Calculated properties

Compound & Space group & System & Functional & Result & lab value \\
\hline
Cu7AgP16 & P1 & - & r2SCAN & formation energy per atom -0.15 eV/atom & - \\
orthorhombic Pb$_{4}$Lu$_{2}$O$_{7}$ & Iba2 & - & G0W0 from r²SCAN, before the exciton & calculated E$_{g}$ (G0W0, no excitonic correction) 3.87 eV & - \\
rhombohedral BiAlO$_{3}$ & R3c & - & r2SCAN & formation energy per atom -2.26 eV/atom & - \\
trigonal V$_{2}$Mn$_{5}$Co$_{2}$Al$_{3}$ & P-3m1 & - & r2SCAN & maximum local magnetic moment 3.43 Bohr magnetons; magnetization 0.17 T; absolute spin polarisation at the Fermi level 41 % & - \\
Hf2ZrO6 & C2/m & - & r²SCAN0 & calculated energy band gap 7.53 eV & - \\
rhombohedral Hg$_{4}$Sn$_{3}$ & R-3m & - & r2SCAN & root-mean-square band velocity at E$_{F}$ 12.28 10⁵ m/s; intraband plasma frequency for a-axis polarisation 8.38 eV; plasma frequency ω$_{p}$ along b 8.38 eV; ħω_p,c 7.55 eV & - \\
orthorhombic Hf$_{4}$Ta$_{8}$BiSb$_{2}$As & Pmm2 & - & PBEsol & calculated density 14.48 g/cc; energy relative to competing phases 49 meV atom⁻¹; electronic density of states at the Fermi level N(E$_{F}$) 0.45 per eV per atom & - \\
orthorhombic KTmMo$_{2}$O$_{8}$ & Pbcn & - & HSE06 & calculated density 4.69 g/cc; energy relative to competing phases 11 meV atom⁻¹ & - \\
tetragonal CuZnGePN$_{4}$ & I-4 & - & HSE06 with spin-orbit coupling where it matters, at 300 K & n-type DOS effective mass m$_{d}$* at the HSE06 level 0.33 m0 & - \\
trigonal Ca$_{2}$MgTe$_{3}$ & P-3m1 & bands: hse06, direction: fastest, kelvin: 300, field: 100, length: 50 & ensemble Monte Carlo (on r²SCAN's valleys corrected by HSE06) & maximum electron drift velocity 0.91 10⁷ cm/s; field required for 90% of maximum electron velocity 120 kV/cm; electron v$_{d}$ (100 kV/cm) 0.75 10⁷ cm/s; average carrier energy for electrons under a 100 kV/cm applied field 0.087 eV; electron ⟨v⟩ over the first 50 nm travelled at F = 100 kV/cm 0.72 10⁷ cm/s; longitudinal electron mobility (∥ E, Monte Carlo) 99 cm² V⁻¹ s⁻¹ & - \\
alpha-Al$_{2}$O$_{3}$ & R-3c & - & G0W0 from r²SCAN & hole complexity factor (G0W0) 1.4; hole mass m$_{h}$ at the G_0W_0 level (min. over directions) 2.15 m0; G0W0 hole effective mass along the heaviest direction 4.99 m0; assured hole complexity factor (G0W0) 1.4; assured hole DOS mass m$_{dh}$ from single-shot GW 3.65 m0 & - \\
Bi2O2(TeO3) & Aem2 & - & Meep, on r²SCAN+rVV10 with the gap of HSE06 & wire-grid polarisation extinction ratio for 248 nm light 17.3 dB; 248 nm transmittance as a wire-grid polarizer 52 % & - \\
rhombohedral V$_{4}$Mo$_{3}$ & R-3 & - & r2SCAN & cell volume per atom 14.2 A^3/atom & - \\
monoclinic BiTe$_{2}$ & C2/m & temperature: 600, bands: hse06, carriers: electrons, doping: 19 & phonons at Γ and the response to a field (r²SCAN+rVV10) & static relative permittivity supplied to AMSET 56.7; effective polar optical phonon energy 10 meV & - \\
Cd2SnSiAs4 & I-4 & - & HSE06 & calculated E$_{g}$^dir 0.92 eV & - \\
rhombohedral BaSr$_{3}$Mn$_{4}$O$_{12}$ & R-3m & - & r2SCAN & formation energy per atom -2.56 eV/atom & - \\
orthorhombic VOF$_{3}$ & Cmcm & - & r²SCAN+U+rVV10 & cell volume per atom 12.9 A^3/atom & VOF3 (P21/c): volume = 13.02 Å³/atom (183 K, diffraction) \\
trigonal WTeSe & P-3m1 & temperature: 300 & Boltzmann equation in r²SCAN+rVV10 & direction-averaged lattice contribution to the thermal conductivity at 300 K from Boltzmann transport theory at the r2SCAN level 24.61 W/(m K); minimum over directions of the lattice thermal conductivity κ$_{l}$ at 300 K from r2SCAN Boltzmann transport 1.20 W/(m K); lattice thermal conductivity anisotropy κ$_{max}$/κ$_{min}$ at 300 K (dispersion-corrected r2SCAN) 30.2; mode-averaged phonon linewidth normalized by frequency at 300 K in r2SCAN with van der Waals corrections 0.3 %; Wigner coherence term as a fraction of the total lattice thermal conductivity at 300 K (r2SCAN, Boltzmann transport) 0.00 % & - \\
monoclinic Na$_{2}$IrTaO$_{6}$ & P2$_{1}$/c & - & r2SCAN & maximum local magnetic moment 0.81 Bohr magnetons; magnetization 0.21 T; absolute spin polarisation at the Fermi level 100 %; energy of the lowest non-ferromagnetic order relative to the ferromagnetic state 15 meV per magnetic atom & - \\
tetragonal Cu$_{2}$MgO$_{4}$ & I4$_{1}$/a & - & r²SCAN+U & calculated E$_{g}$^dir 1.00 eV & - \\
Na4GaAlTa2O10 & Cc & - & r2SCAN & cell volume per atom 12.3 A^3/atom & - \\
cubic Nb$_{2}$O$_{3}$F$_{3}$ & I2$_{1}$3 & - & r²SCAN+rVV10 & shear modulus 58 GPa; Young's modulus 141 GPa & - \\
hexagonal LaIr$_{3}$SiB(20-21) slab & P-6m2 & - & r2SCAN & surface energy 1.65 J m⁻² & - \\
trigonal Cs$_{2}$Au$_{5}$In$_{8}$ & P3m1 & - & r2SCAN & calculated density 8.12 g/cc; energy relative to competing phases 37 meV atom⁻¹; atomization energy per atom 2.81 eV/atom; electronic density of states at the Fermi level N(E$_{F}$) 0.34 per eV per atom & - \\